Simulation summary

C, two-dimensional crystal, strained +1.2% along both in-plane axes; SCC-DFTB+LJ (tight binding); lowest zone-center optical phonon frequency (negative if imaginary) 796.7 cm⁻¹
Ta3VO10 in Pm, pressurized to 6 GPa; DFT (LDA); maximum first-shell V–neighbour separation r_max 1.894 Å; relative volume variation -5.468 %
MgZnSSe in P3m1; WC; theoretical band-gap energy 1.8 eV
Cd2SeTe in P-4m2; SCAN; theoretical direct gap Eg,dir 0.822 eV
MnZnSe2 in C2/m, +2% biaxial strain in the (001) plane; PBEsol+U; magnetic moment per atom 0.0 Bohr magnetons per atom
Mo4SSeTe6 in P3m1, ε_biax = +0.8% in the (0001) plane; DFT (LDA); theoretical band-gap energy 0.0 eV
Zr2TiVSi4 in Pmm2, pressurized to 12 GPa; AM05; mean atomic volume 15 A^3/atom
WMoS2Se2, sheet, +2.25% biaxial strain in its plane; DFT-PBEsol; hole conductivity effective mass (directional harmonic mean) 3.012 m_0; strain energy per atom 14.49 meV atom⁻¹; mean in-plane stress (σxx + σyy)/2 (negative in compression) 3.333 N/m
HfSnO4 in R-3m; DFT (r2SCAN); theoretical band-gap energy 2.5 eV
spinel CdY2Se4 in Fd-3m, +2.25% shear strain between [110] and [001]; CHGNet 0.3.0 (machine-learned potential); strain energy per atom 0.397 meV atom⁻¹; shear component of the stress tensor 0.191 GPa
Fe3PtNi3 in R3m, ε_biax = +2.4% in the (0001) plane; DFT-PBE; lattice strain Δd/d0 of the (0001) planes -1.970 %
RuNiSi4 in R-3m, at 9 GPa; DFT-PBEsol; relative volume variation -4.748 %
Pd in Fm-3m; DFT (r2SCAN); mean atomic volume 15 A^3/atom; vs measured: volume 14.71 Å³/atom (diffraction)
B3 AlSb; GW (G0W0 from PBE); theoretical band-gap energy 1.7 eV; vs measured: band gap 1.68 eV (27 K)
Cu2InGaO5 in P63/mmc; DFT-PBE; magnetic moment per atom 0.2 Bohr magnetons per atom
TaSi5Ge6 in C2; DFT-PBEsol; mean atomic volume 22 A^3/atom
CrAsS4, two-dimensional crystal, strained +2.25% along both in-plane axes; SCAN (remark: not the ground state); VBM depth below vacuum 6.5 eV
t-ZrO2, +1.2% [110] uniaxial strain; hybrid DFT (HSE06); theoretical band-gap energy 5.6 eV; vs measured: unstrained ZrO2 (tetragonal, P42/nmc): band gap 5.8 eV
WMoTe4, two-dimensional crystal, strained +0.5% along both in-plane axes; optB86b-vdW; CBM depth below vacuum 3.9 eV
LiRhPtBi in F-43m; DFT-PBE; D(E) averaged from about 0.2 eV below to about 0.2 eV above EF 0.897 states/eV per atom; mean magnitude of the group velocity on the Fermi surface 2.853 10⁵ m/s
InAuSb2 in P-4m2; revPBE (remark: doubtful: it includes the strain energy of another functional's geometry); E_form 0.0 eV/atom
V2Si in P63/mmc; MACE-MPA-0 (machine-learned potential); E_form -0.4 eV/atom
cubic ZnTe; GLLB-SC; theoretical band-gap energy 2.0 eV; vs measured: band gap 2.26 eV (cubic, 300 K)
MnWCoNi in Fmmm, +1.5% biaxial strain in the (001) plane, other dimensions held; DFT (LDA); ⟨dNN⟩ 2.412 Å; shortest W–neighbor distance in the first coordination shell 2.438 Å; maximum first-shell W–neighbour separation r_max 2.758 Å